crystal  symmetry  case  functional  volume [Å³ per atom]  experiment
AgCu₂SbTe₄  I-42m, No. 121  -  PET-OMat-S (machine-learned potential)  30.3  -
VMoSSe3  P3m1  -  rVV10  20.4  -
MgZrIrTl  F-43m, No. 216  -  DFT-LDA  17.4  -
RuPtAl₂  Pmmm, No. 47  -  DFT (PBEsol)  13.6  -
HfRhPdCu  Pmmm, No. 47  -  r2SCAN meta-GGA  14.9  -
HfZrPd₂  Pmmm, No. 47  -  HSE06 hybrid DFT  18.5  -
Cs₂CaCd₂Se₄  C2/m, No. 12  -  DFT (PBEsol)  31.0  -
MgRh₅  R32, No. 155  under biaxial strain of -1.2% in the (0001) plane  PET-OMat-S (machine-learned potential)  14.2  -
Cd₄HgSeTe₄  I-4, No. 82  -  Stillinger-Weber (force field)  32.6  -
Sc5Al3N8  Immm  -  PET-OMAD-S (machine-learned potential)  10.2  -
ZnCdSeTe  R3m  -  DFT (PBEsol)  28.0  -
AgHg₂LuSe₂S₂  Cm, No. 8  -  MS0  27.3  -
α-Sn  Fd-3m, No. 227  -  r2SCAN meta-GGA  35.4  volume 34.19 Å³/atom (diffraction)
ZrPt₂  I4/mmm, No. 139  -  r²SCAN+D3(BJ)+SOC  17.2  -
SnPb₃  P-4m2, No. 115  -  DFT (PBEsol)  39.6  -
Ti₂Cu₃Ag  P-6m2, No. 187  -  r2SCAN meta-GGA  14.0  -